First-principles data

## TaKO$_{3}$ (C2/c), (001) surface plane, 10.5 Å thick film
hybrid DFT (HSE06) results
theoretical smallest valence-to-conduction band gap at the same k-point: 5.286 eV
measured: bulk TaKO3 (Pm-3m): smallest direct gap 4.35 eV (single crystal, spectroscopic ellipsometry)

## fluorite-type BaF$_{2}$
HISS+SOC results
theoretical smallest valence-to-conduction band gap at the same k-point: 9.823 eV
measured: smallest direct gap 11.0 eV (far-UV reflectance)

## Hg$_{2}$MgSe$_{3}$ (Imm2), (100) surface plane, 10.8 Å thick film
hybrid DFT (HSE06) results
theoretical smallest valence-to-conduction band gap at the same k-point: 1.748 eV

## ScCa$_{2}$SbO$_{6}$ (P2$_{1}$/c), (010) surface plane, 5.6 Å thick film
hybrid DFT (HSE06) results
theoretical smallest valence-to-conduction band gap at the same k-point: 4.146 eV

## ScY$_{3}$C$_{2}$Se$_{2}$ (P3m1), (11$\bar{2}$0) surface plane, 3.7 Å thick film
HISS results
theoretical smallest valence-to-conduction band gap at the same k-point: 2.082 eV

## In2PSb (C2), (100) surface, 4.4 Å film
HSEsol results
remark: doubtful: the k-mesh, or the interpolation on it, may be too coarse
theoretical smallest valence-to-conduction band gap at the same k-point: 2.171 eV

## MgRb$_{2}$CsBr$_{5}$ (Immm), (100) surface plane, 10.5 Å thick film
DFT (LDA) results
theoretical smallest valence-to-conduction band gap at the same k-point: 3.173 eV

## Al$_{2}$InNP$_{2}$ (Imm2), (100) surface plane, 3.8 Å thick film
hybrid DFT (HSE06) results
theoretical smallest valence-to-conduction band gap at the same k-point: 3.497 eV